{"formula": "SiGe (Ge content 93.75%)/Hg0.0625Zn0.9375S0.0625Se0.9375 interface, (110) orientation, at the in-plane lattice constant of Ge", "xc": "HSE06 with spin–orbit coupling", "VBO (Si0.0625Ge0.9375 − Hg0.0625Zn0.9375S0.0625Se0.9375) [eV]": 1.378, "computed band gap E_g of Si0.0625Ge0.9375 [eV]": 0.740, "computed band gap E_g of Hg0.0625Zn0.9375S0.0625Se0.9375 [eV]": 2.107}
{"formula": "F-43m AlAs(100) on F-43m CuBr(100), fit 2", "xc": "r²SCAN+rVV10", "remark": "not checked against measurements", "VBO (AlAs − CuBr) [eV]": -1.03, "CBO (AlAs − CuBr) [eV]": -0.22}
{"formula": "amorphous Al0.6Zr0.4O1.7 on InAlAs2", "xc": "dielectric-dependent PBE0", "remark": "a learned potential made the glass; this method failed its lab check", "computed insulator band gap [eV]": 6.637}
{"formula": "barium bismuthate (10-1) [C2/m] contacted by aluminum(110) [Fm-3m]", "xc": "r²SCAN+rVV10 with HSE06 band edges", "remark": "this method failed a lab check: a barrier's change between two metals on one substrate", "Φ_Bn [eV]": -0.33, "Φ_Bp [eV]": 0.92}
{"formula": "barium triselenide (101) [P-42_1m] contacted by Bi4Se3(0001) [R-3m]", "xc": "r²SCAN+rVV10 with HSE06 band edges", "remark": "this method failed a lab check: a barrier's change between two metals on one substrate", "Φ_Bn [eV]": 0.86, "Φ_Bp [eV]": 0.99}
{"formula": "zinc silicon arsenide (110) [I-42d] deposited on indium monosulfide (100) [Pnnm]", "xc": "r²SCAN+rVV10", "ideal work of separation (W_sep) [J/m2]": 0.61, "minimum atom–atom distance between film and substrate [angstrom]": 2.16, "dipole-induced potential shift at the interface [eV]": -0.26}
{"formula": "P-for-Ge or P-for-Si substitution at the heterointerface of SiO2 on (001)-oriented Si0.75Ge0.25", "case": "areal density 1.66 × 10¹⁴ cm⁻²", "xc": "DFT-r2SCAN", "remark": "a nearly equal site gives another shift; an idealized interface; this method failed its lab check", "energy to transfer the dopant from the Si0.75Ge0.25 interior to the interface [eV]": -0.06}
{"formula": "titanium carbide (100) [Fm-3m] deposited on silver hexafluoroantimonate (100) [Ia-3]", "xc": "r²SCAN+rVV10", "minimum atom–atom distance between film and substrate [angstrom]": 2.23, "dipole-induced potential shift at the interface [eV]": -0.43}
{"formula": "lanthanum disilicate (001) [P2_1/c] deposited on iron diarsenide (010) [Pnnm]", "xc": "r²SCAN+rVV10", "ideal work of separation (W_sep) [J/m2]": 0.53, "minimum atom–atom distance between film and substrate [angstrom]": 1.88, "dipole-induced potential shift at the interface [eV]": -1.58}
{"formula": "O as an interstitial at the interface of NiSi2(001) on Si(001)", "case": "1.69×10¹⁴ per cm²", "xc": "DFT-HSE06", "remark": "a lone dopant may differ; an idealized interface; the same calculation in r2SCAN failed its lab check", "segregation energy from bulk Si [eV]": -0.15, "energy to transfer the dopant from the NiSi2 interior to the interface [eV]": -1.58, "partition energy in NiSi2 relative to Si [eV]": 1.43, "electron Schottky barrier height shift, doped minus undoped [eV]": 0.04}
{"formula": "dimolybdenum boride (211) [I4/mcm] deposited on SrMg(100) [Pm-3m]", "xc": "r²SCAN+rVV10", "ideal work of separation (W_sep) [J/m2]": 2.67, "minimum atom–atom distance between film and substrate [angstrom]": 2.36, "contact potential difference Φ(Mo2B) − Φ(SrMg) [eV]": 1.32}
{"formula": "iridium/3C-SiC(001) Schottky junction", "xc": "r²SCAN with HSE06 band edges", "remark": "this method failed its lab check", "Φ_Bn [eV]": 0.89, "Φ_Bp [eV]": 1.33, "lab value": "Ir on SiC (4H): Schottky barrier for electrons 1.46 eV (298 K, as-deposited contact, zero-bias apparent barrier, I-V)"}
{"formula": "Fd-3m YPt2(110) on Pna21 ZnSiN2(010)", "xc": "r²SCAN+rVV10", "remark": "this method failed a lab check: work of separation", "ideal work of separation (W_sep) [J/m2]": 2.22}
{"formula": "Mo0.25W0.75Se2/tin diselenide van der Waals heterostructure", "xc": "r²SCAN+rVV10 with HSE06 band edges", "remark": "this method failed a lab check: barrier for holes", "VBO (SnSe2 − Mo0.25W0.75Se2) [eV]": -1.139}
{"formula": "InGaP (In content 93.75%)/InAlAs (In content 43.75%) interface, (001) orientation, at the in-plane lattice constant of InP", "xc": "HSE06 with spin–orbit coupling", "CBO (In0.4375Al0.5625As − In0.9375Ga0.0625P) [eV]": 0.311, "VBO (In0.9375Ga0.0625P − In0.4375Al0.5625As) [eV]": -0.148, "computed band gap E_g of In0.9375Ga0.0625P [eV]": 1.365, "computed band gap E_g of In0.4375Al0.5625As [eV]": 1.528}
{"formula": "potassium triselenide (110) [Cmc2_1] deposited on RbHoSe2(0001) [R-3m]", "xc": "r²SCAN+rVV10", "ideal work of separation (W_sep) [J/m2]": 0.54, "minimum atom–atom distance between film and substrate [angstrom]": 3.12, "dipole-induced potential shift at the interface [eV]": 2.04}
{"formula": "GaN", "sg": "P63mc", "xc": "DFT-HSE06", "computed band gap with SOC [eV]": 3.22, "lab value": "GaN (wurtzite, P63mc): band gap 3.51 eV (2 K)"}
{"formula": "film of magnesium stannide (110) [Fm-3m] on lanthanum lutetium oxide (100) [Pnma]", "xc": "r²SCAN+rVV10 with HSE06 band edges", "VBO (Mg2Sn − LaLuO3) [eV]": 4.60, "CBO (Mg2Sn − LaLuO3) [eV]": -1.92}
{"formula": "CaMg2 on AlGaN2(000-1)", "xc": "r²SCAN with HSE06 band edges", "remark": "this method failed its lab check", "Φ_Bn [eV]": 1.77, "Φ_Bp [eV]": 2.41}
{"formula": "tantalum nitride (100) [Fm-3m] deposited on Cu2HgSiS4(010) [Pmn2_1]", "xc": "r²SCAN+rVV10", "minimum atom–atom distance between film and substrate [angstrom]": 2.53, "dipole-induced potential shift at the interface [eV]": -2.02}
{"formula": "AgTaO3/Ba0.5Ca0.5TiO3 on Ba0.5Ca0.5TiO3(001)", "xc": "a dielectric-dependent hybrid with spin–orbit coupling", "remark": "this method failed a lab check: barrier for electrons", "CBO (Ba0.5Ca0.5TiO3 − AgTaO3) [eV]": -0.194}
{"formula": "tin disulfide/CdPSe3 van der Waals heterostructure", "xc": "r²SCAN+rVV10 with HSE06 band edges", "remark": "this method failed a lab check: barrier for holes", "VBO (CdPSe3 − SnS2) [eV]": 1.140}
{"formula": "molybdenum ditelluride (0001) [P6_3/mmc] deposited on lead chloride (101) [Pnma]", "xc": "r²SCAN+rVV10", "ideal work of separation (W_sep) [J/m2]": 0.26, "minimum atom–atom distance between film and substrate [angstrom]": 3.42, "dipole-induced potential shift at the interface [eV]": -0.31}
{"formula": "RuIn3(001) [P4_2/mnm] contacted by tantalum arsenide (001) [I4_1md]", "xc": "r²SCAN+rVV10 with HSE06 band edges", "remark": "this method failed a lab check: a barrier's change between two metals on one substrate", "Φ_Bn [eV]": 0.36, "Φ_Bp [eV]": 0.20}